Computed values

B2 FeSi, (110) surface plane, thickness t = 17.4 Å / LDA / vacuum work function 5.21 eV
CdSe (Pmmn) / LDA / cell volume per atom 30.2 A^3/atom; vs measured: CdSe (P63mc): volume 28.05 Å³/atom (diffraction)
cubic Cr3 Mn1 Pt12 (Im-3m) / LDA / cell volume per atom 14.1 A^3/atom
Ga4 In2 S3 Te3, Sb_Te center (next to 1 Ga and 2 In) in a sheet, with 11.1% antimony / HSE06 / computed largest energy gap near the Fermi level 1.324 eV / computed energy gap between occupied and unoccupied states 0.000 eV
hexagonal In1 Sc1 Zn1 (P-62m), (10-10) surface plane, thickness t = 6.6 Å / GGA-PBEsol / electronic DOS in a window of about ±0.2 eV centered on the Fermi energy 0.965 states/eV per atom
tetragonal Ag4 Cu1 Zn5 (P4/mmm), (110) surface plane, thickness t = 8.4 Å / GGA-PBEsol / computed VBM–CBM gap 0.00 eV
Ca2Cu3Ge (P63/mmc) / GGA-PBEsol / formation enthalpy -0.29 eV atom⁻¹
LaTaGe (P4/nmm), (100) surface, 6.1 Å film / BEEF-vdW / vacuum work function 3.54 eV
rhombohedral Cu2 Ga1 Y4 Zn1 (R-3m), neutral V_Y center (next to 4 Cu, 3 Ga and 1 Zn), periodic cell with 32 atoms / r²SCAN / electronic DOS in a window of about ±0.4 eV centered on the Fermi energy 0.692 states/eV per atom
ScIn6AlN8 (C2/m), neutral In vacancy (site 2 of 3), 32-atom cell / r²SCAN / average outward displacement of the defect's nearest neighbors 0.123 angstrom / largest displacement magnitude among host-lattice atoms 0.131 angstrom
rhombohedral Ag5 Al9 Pd1 (R3) / HSE03+SOC / computed VBM–CBM gap 0.00 eV
monoclinic Ni3 Si4 Ti1 (Pm), neutral Ni_Ti center, vs. pure elements, 32 atoms/cell / HSE06 (remark: doubtful: it includes the strain energy of another functional's geometry) / formation energy E_f -0.23 eV
trigonal Co2 Fe3 Ni5 (P3m1), Zn_Co center (next to 6 Co and 6 Ni), with 25% zinc / GGA-PBEsol / a 2.470 angstrom / lattice parameter c 20.19 angstrom / ⟨d⟩ from the doped site to its 12 NNs 2.487 angstrom / per-atom volume change ΔV/V0 0.936 %
monoclinic Br1 F2 Hg1 Rb1 (P21/m), (010) surface plane, thickness t = 7.3 Å / r²SCAN / avg. NN distance rNN 2.337 angstrom / film thickness measured between the outermost atomic centers 5.078 angstrom / minimum interatomic distance 2.123 angstrom
orthorhombic Al1 O4 V1 (Cmcm), (110) surface plane, thickness t = 9.1 Å / r²SCAN / avg. NN distance rNN 1.706 angstrom / film thickness measured between the outermost atomic centers 6.592 angstrom / minimum interatomic distance 1.653 angstrom
rhombohedral Al6 In1 Sb7 (R3m), neutral V_Al center (site 6 of 6), vs. pure elements, 42 atoms/cell / PET-OMat-S (machine-learned potential) / formation energy E_f 2.42 eV
orthorhombic F7 Rb1 Sc2 (Cmmm) / r²SCAN / cell volume per atom 14.4 A^3/atom
kyanite (Al2SiO5) (P-1), Li_Si center (site 2 of 2), 1/8 substitution / r²SCAN (remark: doubtful: the cell isn't fully relaxed) / total spin moment per cell 3 Bohr magnetons / maximum spin magnetic moment on a single atom 0.720 Bohr magnetons
rhombohedral As1 Cd1 Ga1 S1 (R3m), (11-20) surface plane, thickness t = 8.1 Å / GGA-PBEsol / electron affinity (EA) 3.94 eV
monoclinic Hg1 O4 W1 (C2/c), Zn_Hg center, 1/4 substitution / HSE06 (remark: doubtful: it includes the strain energy of another functional's geometry) / ΔE_sub -1.91 eV
hexagonal ordered AgBr0.5I0.5 (P63mc), nanosheet, layer count 2 / r2SCAN+D3(BJ) (remark: doubtful) / E_vac − E_VBM 6.33 eV
Ba2MgS2I2 (I4/mmm), (100) surface, 7.4 Å film / WC / E_vac − E_VBM 3.85 eV
trigonal Hf1 S6 Sn2 (P-3m1), neutral Li_i center, periodic cell with 36 atoms / HSE06+D3(BJ) / computed largest energy gap near the Fermi level 1.934 eV / computed energy gap between occupied and unoccupied states 0.000 eV
monoclinic S3 Ti1 (P21/m), Mn_S center (site 1 of 3), 1/24 substitution / rVV10 / ΔE_sub 1.13 eV
MoAl (P4/nmm), (100) surface, 9.6 Å film / r²SCAN / computed VBM–CBM gap 0.00 eV
hexagonal La1 Lu1 O3 (P63/mmc), (11-20) surface plane, thickness t = 3.8 Å / HSE06 / E_surf 0.98 J/m^2
tetragonal As4 Cu3 Ni1 Sr2 (P-4m2), neutral Ni_Cu center (4-fold site), periodic cell with 30 atoms / r²SCAN / average outward displacement of the defect's nearest neighbors -0.065 angstrom / largest displacement magnitude among host-lattice atoms 0.066 angstrom
rhombohedral Ga2 In3 P2 Sb3 (R3m), (11-20) surface plane, thickness t = 4.3 Å / GGA-PBEsol / E_surf 0.37 J/m^2
tetragonal Cu1 Sb1 Sr1 (P4/nmm) / LDA / electronic DOS in a window of about ±0.4 eV centered on the Fermi energy 0.137 states/eV per atom
tetragonal Al3 Mn2 Ni1 (P4/mmm), (110) surface plane, thickness t = 5.9 Å / WC / vacuum work function 4.44 eV
CsRb2TcO4 (I-42m) / SG4 / cell volume per atom 21.7 A^3/atom
orthorhombic Ga2 Mn1 O8 Sb1 (Cmmm), neutral V_O center (next to 2 Ga and 1 Sb), vs. pure elements, 24 atoms/cell / HSE06 (remark: doubtful: it includes the strain energy of another functional's geometry) / formation energy E_f -0.81 eV